Computed values

Calculations on a sheet of ZnPS3 (P-1) (1 layer) with HSE06+D3 (remark: doubtful) yield a harmonic mean of the directional hole effective masses of 0.748 mₑ. Calculations on a (010) slab of Ti₃Se₄ (C2/m, monoclinic) (6.9-Å-thick slab) with DFT-r2SCAN yield a surface energy per unit area of 0.80 J m⁻². Calculations on Cu2GeSe2Te (Imm2) with DFT-r2SCAN yield a formation energy of -0.24 eV per atom. Calculations on a neutral Cu vacancy (10-fold site) in LaNiCu2 (R3m) (32-atom cell, from the pure elements) with MACE-MPA-0 (machine-learned potential) yield an E_form of 0.71 eV. With vdW-DF-cx, we obtain for magnesium oxide a theoretical widest DOS gap near the Fermi level EF of 4.897 eV and a theoretical E_LUMO − E_HOMO of 4.897 eV. As measured, MgO (Fm-3m) has a band gap of 7.6 eV. With DFT-r2SCAN, we obtain for the (0001) surface of Ti2W3 (R-3m) (9.1 Å film) an electron work function of 3.52 eV. With MS-PBEl, we obtain for silver at the rhodium position (AgRh) in Hf₂RuRh (Fm3̄m, cubic) (sublattice concentration 1/8) (remark: doubtful: it includes the strain energy of another functional's geometry) a substitution energy of 1.94 eV. Calculations on ZnTaNbN4 (Imma) with DFT-r2SCAN yield a formation energy of -0.92 eV per atom. Calculations on GeP (R-3m) with HISS (remark: doubtful) yield a theoretical bandgap of 0.57 eV. In experiments on GeP (C2/m), the band gap is 0.9 eV. Calculations on a (112̄0) slab of RuNi (P3m1, trigonal) (7.9-Å-thick slab) with DFT-r2SCAN yield an electron work function of 4.48 eV. With DFT-HSE06, we obtain for a neutral cobalt vacancy (VCo) in Co₂Pt (I4/mmm, tetragonal) (cell size N_atoms = 27) (remark: doubtful: the cells may be in different spin or electronic states, so their differences needn't come from the stated change) an electronic density of states near the Fermi level (within about 0.4 eV) of 0.326 states/eV per atom, a DOS spin polarization near EF of -24.17 %, a total spin moment per cell of 38.92 Bohr magnetons and a largest local spin magnetic moment μ_spin of 2.307 Bohr magnetons. Calculations on Ca5RhPd4 (P4/mmm) with SCAN+rVV10 yield a theoretical bandgap of 0.00 eV. With GAM, we obtain for Nb₃Mo₃Pt₂ (R32, rhombohedral) (remark: doubtful: it includes the strain energy of another functional's geometry) an alloy formation enthalpy from the Pm3̄n parent compounds Mo₃Pt and Nb₃Pt of -1.747 meV per atom. With DFT-r2SCAN, we obtain for Zr₅NO₂ (C2/c, monoclinic) a length of lattice vector a of 10.95 Å, a length of lattice vector b of 5.625 Å, a lattice constant c of 8.356 Å, a ρ_calc of 6.934 g/cc, a ⟨dNN⟩ of 2.266 Å and a β angle of the conventional unit cell of 110.9 °. With r²SCAN+D3(BJ), we obtain for a (100) slab of Li₅CuO₄ (P1̄, triclinic) (6.6-Å-thick slab) a theoretical direct band gap of 1.614 eV. Calculations on the neutral indium self-interstitial (Inᵢ) in IrIn₂ (Fm3̄m, cubic) (cell size N_atoms = 24) with DFT-HSE06 yield an electronic density of states near the Fermi level (within about 0.4 eV) of 0.332 states/eV per atom. With DFT-PBEsol, we obtain for neutral antisite iron on the vanadium sublattice (Fe_V) in V₃FeGaSe₈ (R3m, rhombohedral) (cell size N_atoms = 26) an electronic density of states near the Fermi level (within about 0.4 eV) of 0.477 states/eV per atom, a DOS spin polarization near EF of -20.47 %, a total spin moment per cell of 3.188 Bohr magnetons and a largest local spin magnetic moment μ_spin of 0.838 Bohr magnetons. With r²SCAN+SOC, we obtain for TaWSi (Pnma, orthorhombic) an electronic density of states near the Fermi level (within about 0.4 eV) of 0.559 states/eV per atom. Calculations on a neutral interstitial boron atom (Bᵢ) in ScRh₃C (Pm3̄m, cubic) (35-atom host supercell, chemical potentials taken from the elemental phases) with vdW-DF-C09 (remark: doubtful: it includes the strain energy of another functional's geometry) yield an E_form of 1.78 eV. With HISS, we obtain for a sheet of YFeF6 (C2/m) (2 layers) a theoretical bandgap of 6.29 eV. Calculations on Zn₃SSe₂ (Cc, monoclinic) with DFT-PBEsol yield an effective mass of electrons of 0.12 mₑ. Calculations on Ge substituting for Al (next to 8 Ni) in Ni3CuAl4 (Pmmm) (1 in 16) with optB88-vdW (remark: doubtful: it includes the strain energy of another functional's geometry) yield a substitution energy of 1.32 eV. With DFT-r2SCAN, we obtain for a (110) slab of LaYAuZn (P4mm, tetragonal) (5.1-Å-thick slab) an electron work function of 3.04 eV. Calculations on LaTa2SiGeC (P4mm) with DFT-HSE06 yield a theoretical bandgap of 0.00 eV. Calculations on a (112̄0) slab of AgCuAl₄ (P3m1, trigonal) (5.7-Å-thick slab) with DFT-PBEsol (remark: doubtful: the cells may differ in a second way, such as a distortion that only some of them made, so their differences needn't come from the stated change) yield an electron work function of 4.33 eV. Calculations on Ti₂NbRu₃ (P4/mmm, tetragonal) with mBEEF yield a formation energy of -0.67 eV per atom. With PBEsol+DMFT, we obtain for a (100) slab of CaRuAsF (P4/nmm, tetragonal) (4.0-Å-thick slab) a maximum long-time d-shell magnetic moment in the paramagnetic phase of 0.186 Bohr magnetons and a maximum instantaneous local moment of a d shell of 1.465 Bohr magnetons. With DFT-r2SCAN, we obtain for Hf3NiSi3 (C2/m) an electronic density of states near the Fermi level (within about 0.4 eV) of 0.410 states/eV per atom. With DFT-HSE06, we obtain for BaBePH (P3m1, trigonal) a V/N of 17.1 Å³/atom. With DFT-PBEsol, we obtain for a neutral sulfur vacancy (VS) (3-fold site) in a sheet of TiSnSSe₃ (cell size N_atoms = 36) (remark: doubtful) an electronic density of states near the Fermi level (within about 0.4 eV) of 0.239 states/eV per atom. With BEEF-vdW, we obtain for a (112̄0) slab of CoCu₅Sn₆ (R3̄, rhombohedral) (10.6-Å-thick slab) (remark: doubtful) an electronic density of states near the Fermi level (within about 0.2 eV) of 0.635 states/eV per atom. Calculations on titanium at the niobium position (TiNb) in Cu₃Nb₂O₈ (P1̄, triclinic) (sublattice concentration 1/4) with DFT-PBEsol (remark: not the ground state; doubtful: the moment doesn't fit the electron count, so bands are partly filled on this k-mesh) yield an electronic density of states near the Fermi level (within about 0.4 eV) of 0.350 states/eV per atom, a DOS spin polarization near EF of -1.03 %, a total spin moment per cell of 4.178 Bohr magnetons and a largest local spin magnetic moment μ_spin of 0.498 Bohr magnetons.